Calculated properties

Crystal, Space group, Case, Functional, Remark, Result, experiment
orthorhombic K4Br2IClF4, "Amm2, no. 38", -, HSE06 hybrid DFT, -, computed minimum vertical band gap 3.282 eV; orientationally averaged effective hole mass (harmonic average) 1.771 m_e, -
tetragonal Fr2KH3, "I4/mmm, no. 139", -, DFT (PBEsol), -, orientationally averaged effective hole mass (harmonic average) 0.648 m_e; G_VRH 8.47 GPa; Young's modulus (Voigt–Reuss–Hill average) 19.93 GPa; C11 20.10 GPa; C12 7.42 GPa, -
tetragonal BaAl2Te4, "I422, no. 97", -, DFT (PBEsol), -, atomic volume 34 Å³/atom, BaAl2Te4 (P4/nbm): volume 34.77 Å³/atom (diffraction)
cubic ordered Mg0.25Cd0.75S, "P-43m, no. 215", "-2.4% (001) biaxial strain, out-of-plane dimension fixed", HSE06 hybrid DFT, -, computed electronic band gap 2.8 eV, -
trigonal RbPbIrH6, "P3m1, no. 156", -, PET-OMat-S (machine-learned potential), -, G_VRH 13.85 GPa; Young's modulus (Voigt–Reuss–Hill average) 34.56 GPa; C11 54.49 GPa; C12 29.50 GPa; C13 1.98 GPa; C33 40.67 GPa, -
orthorhombic NiAgCu3, "Imm2, no. 44", -, HSE06 hybrid DFT, -, lowest zone-center optical phonon frequency (negative if imaginary) 98.33 cm-1, -
monoclinic InGa3N3As, "Cm, no. 8", -, HISS, doubtful, computed minimum vertical band gap 0.326 eV, -
MnNi2Ga, P4/mmm, on the lattice of MnIr2Ga, r2SCAN-L, -, D(E) averaged from about 0.2 eV below to about 0.2 eV above E_F 0.697 states/eV per atom; mean Fermi speed 3.369 10⁵ m/s; spin polarisation of the electronic states near the Fermi level -44.38 %; max. atomic spin moment m_s 3.840 μ_B, "unstrained MnNi2Ga (tetragonal martensite): ordered moment 2.83 μB (for Mn, extrapolated to 0 K by fit, polarised neutron scattering)"
tetragonal HfPbO4, "I4_1md, no. 109", -, r2SCAN+rVV10, -, computed electronic band gap 1.3 eV, -
chalcopyrite-type ZnSiP2, -, -, rMS-RPBEl, -, enthalpy of formation -0.3 eV atom⁻¹, formation enthalpy -123.9 kJ/mol
TlGaSSe, P63mc, "+3.6% biaxial strain in the (0001) plane, other dimensions held", TPSSh, doubtful, computed minimum vertical band gap 0.522 eV, -
tetragonal Ti2Ru4NiAl3, "P4mm, no. 99", -, r2SCAN meta-GGA, -, atomic volume 14 Å³/atom, -
orthorhombic CuGeO3, "Pmma, no. 51", -1% uniaxial deformation along [010], r2SCAN+D3(BJ), not the ground state, net magnetic moment μ 0.2 μ_B/atom, -
orthorhombic Y2RuP, "Amm2, no. 38", -, HSE06 hybrid DFT, -, D(E) averaged from about 0.2 eV below to about 0.2 eV above E_F 0.418 states/eV per atom; mean Fermi speed 4.061 10⁵ m/s, -
Pd7Ag, Fm-3m, -, r2SCAN-L, -, enthalpy of formation 0.0 eV atom⁻¹, -
wurtzite CdSe, P63mc, +1% biaxial strain in the (10-10) plane, PET-OMat-S (machine-learned potential), without LO-TO splitting, highest phonon wavenumber at q = 0 (without LO–TO splitting) 170 cm-1, -
monoclinic AsSBr, "P2_1/m, no. 11", -, rVV10, -, enthalpy of formation -0.5 eV atom⁻¹, -
monoclinic CaScCuTe3, "P2_1/m, no. 11", in the unit cell of SrScCuTe3, HSE06 hybrid DFT, -, computed minimum vertical band gap 1.014 eV, -
monoclinic Pb2Zn2STe2Se, "Pm, no. 6", -, DFT (PBEsol), -, atomic volume 28 Å³/atom, -
tetragonal Ag2AuCu, "P4/mmm, no. 123", -, rev-vdW-DF2, doubtful: it includes the strain energy of another functional's geometry, enthalpy of formation 0.0 eV atom⁻¹, -
orthorhombic TiPO4, "Cmcm, no. 63", -, DFT (PBEsol), -, "G_VRH 76.36 GPa; Young's modulus (Voigt–Reuss–Hill average) 189.2 GPa; Poisson's ratio (Hill) 0.239; speed of sound (longitudinal, polycrystalline) 7.736 km s⁻¹; transverse sound velocity v_t of the polycrystalline aggregate 4.532 km s⁻¹; θ_D from elastic constants 680.3 K", -
tetragonal HfTiNbC3, "I4mm, no. 107", -, HSE06 hybrid DFT, -, computed electronic band gap 0.0 eV, -
trigonal Y3PtZn2, "P-3m1, no. 164", -, SOGGA11, -, atomic volume 23 Å³/atom, -
tetragonal YCuGa5, "P4/mmm, no. 123", -, DFT (PBEsol), -, atomic volume 18 Å³/atom, -